{"compound": "CaMg3Te4", "space_group": "#221", "method": "vdW-DF3-opt2", "cell volume per atom [A^3/atom]": 27.8}
{"compound": "MgZnCd2Te2Se2", "space_group": "Cm", "method": "MACE-MPA-0 (machine-learned potential)", "cell volume per atom [A^3/atom]": 31.0}
{"compound": "Mo2AlRh", "space_group": "P4/mmm", "method": "DFT (LDA)", "cell volume per atom [A^3/atom]": 14.3}
{"compound": "AlGaPbTe4", "space_group": "#125", "method": "DFT (r2SCAN)", "cell volume per atom [A^3/atom]": 32.7}
{"compound": "K2PbS3SeTh", "space_group": "#6", "method": "SevenNet-0 (machine-learned potential)", "cell volume per atom [A^3/atom]": 30.1}
{"compound": "Al2CaPt3", "space_group": "#191", "method": "optB86b-vdW", "cell volume per atom [A^3/atom]": 17.7}
{"compound": "Cl3InK", "space_group": "#146", "system": "-0.5% biaxial strain in the (0001) plane", "method": "DFT (PBEsol)", "cell volume per atom [A^3/atom]": 30.8}
{"compound": "GeMg4Se5", "space_group": "#87", "system": "+0.5% biaxial strain in the (001) plane", "method": "DFT (r2SCAN)", "cell volume per atom [A^3/atom]": 21.1}
{"compound": "NiSi3Sr2", "space_group": "#25", "method": "SevenNet-l3i5 (machine-learned potential)", "cell volume per atom [A^3/atom]": 22.2}
{"compound": "β-tellurium trioxide", "system": "+1.6% biaxial strain in the (10-10) plane", "method": "rMS-RPBEl", "cell volume per atom [A^3/atom]": 12.5, "observed": "unstrained TeO3 (R-3c): volume = 11.27 Å³/atom (diffraction)"}
{"compound": "Ni2Si2Sr", "space_group": "#139", "method": "DFT (r2SCAN)", "cell volume per atom [A^3/atom]": 16.8}
{"compound": "Mg2Pd3Si", "space_group": "R-3m", "method": "hybrid DFT (HSE06)", "cell volume per atom [A^3/atom]": 16.0}
{"compound": "LaO4W", "space_group": "#65", "method": "DFT (r2SCAN)", "cell volume per atom [A^3/atom]": 14.4}
{"compound": "BaNi3Ag2", "space_group": "P6/mmm", "method": "hybrid DFT (HSE06)", "remark": "doubtful: a missing or small moment may come from starting with too little spin, or none", "cell volume per atom [A^3/atom]": 18.0}
{"compound": "MgHgZn2S4", "space_group": "R3m", "system": "-1.2% biaxial strain in the (0001) plane", "method": "PET-MAD-S 1.6+D3(BJ) (machine-learned potential)", "cell volume per atom [A^3/atom]": 21.2}
{"compound": "InSb", "space_group": "Cmcm", "system": "+3.6% biaxial strain in the (010) plane", "method": "r²SCAN-L", "cell volume per atom [A^3/atom]": 30.5, "observed": "unstrained InSb (F-43m): volume = 33.98 Å³/atom (diffraction)"}
{"compound": "SrAuAs", "space_group": "Cmcm", "method": "DFT (PBEsol)", "cell volume per atom [A^3/atom]": 24.0}
{"compound": "RuPt2", "space_group": "P-3m1", "method": "optB88-vdW", "cell volume per atom [A^3/atom]": 15.1}
{"compound": "CdI2-type calcium iodide", "method": "r²SCAN+D3(BJ)", "cell volume per atom [A^3/atom]": 40.5}
{"compound": "Ca2Rh3", "space_group": "Immm", "method": "DFT (PBEsol)", "cell volume per atom [A^3/atom]": 19.8}
{"compound": "AsAuO2", "space_group": "#11", "system": "-1.6% biaxial strain in the (001) plane", "method": "DFT (r2SCAN)", "cell volume per atom [A^3/atom]": 15.5}
{"compound": "cesium hexachloroplatinate", "space_group": "#225", "method": "DFT (r2SCAN)", "cell volume per atom [A^3/atom]": 30.6, "observed": "volume = 29.41 Å³/atom (diffraction)"}
{"compound": "ordered Al2As0.5Sb0.5Bi", "space_group": "#10", "system": "at 1.5 GPa", "method": "DFT (r2SCAN)", "cell volume per atom [A^3/atom]": 22.9}
{"compound": "AgBr6LiSn2", "space_group": "#146", "method": "DFT (PBEsol)", "cell volume per atom [A^3/atom]": 29.4}
{"compound": "As6In7P", "space_group": "#160", "system": "+1% uniaxial strain along [11-20]", "method": "HISS", "cell volume per atom [A^3/atom]": 27.6}
{"compound": "ZrSc7Sb4", "space_group": "I-42m", "method": "hybrid DFT (HSE06)", "cell volume per atom [A^3/atom]": 23.1}
{"compound": "ordered In0.5Ga0.5N", "space_group": "#115", "system": "+1% biaxial strain in the (100) plane", "method": "PET-OMat-S (machine-learned potential)", "cell volume per atom [A^3/atom]": 14.0}
{"compound": "ZrNiSi2", "space_group": "P4/nmm", "method": "DFT (r2SCAN)", "cell volume per atom [A^3/atom]": 15.2}
{"compound": "Ti2PtNiCu2Al2", "space_group": "P-4m2", "method": "SG4", "cell volume per atom [A^3/atom]": 13.5}
{"compound": "Cu2MgRh", "space_group": "#139", "method": "HISS+SOC", "cell volume per atom [A^3/atom]": 13.6}
{"compound": "Au3Sc2Y", "space_group": "#123", "method": "r²SCAN+rVV10", "cell volume per atom [A^3/atom]": 20.3}
{"compound": "IrAgZn4Si2", "space_group": "P-6m2", "method": "DFT (PBEsol)", "cell volume per atom [A^3/atom]": 15.1}